First-principles data

According to PBEsol ΔSCF, scaled to measurement, elpasolite Cl6Cs2LiLu has an estimated energy of Ce³⁺'s lowest 4f-5d absorption of 3.60 eV.